DFT results

ordered HgS0.5Se0.5 [P3m1] by PET-MAD-S 1.6 (machine-learned potential) => volume 28.0 Å³/atom
α-sodium disulfide [P-62m] by PET-OMAD-S (machine-learned potential) => volume 22.2 Å³/atom; vs experimental value: NaS (R-3m): volume = 26.23 Å³/atom (diffraction)
ordered Na1.5Li0.5O [Pn-3m] by MACE-MPA-0 (machine-learned potential) => volume 13.3 Å³/atom
ordered CdSn0.5Ge0.5O3 [R3] by MACE-MPA-0 (machine-learned potential) => volume 11.8 Å³/atom
YScAlN3 [P3m1] by GGA-PBEsol => volume 11.2 Å³/atom
ordered In0.6Al0.2Ga0.2As [Cm] by GGA-PBEsol => volume 25.8 Å³/atom
ordered Hf0.5Zr0.25Ti0.25O2 [C222] by SevenNet-l3i5 (machine-learned potential) => volume 13.7 Å³/atom
ZnGePAs [R3m] by PET-OMat-S (machine-learned potential) => volume 22.3 Å³/atom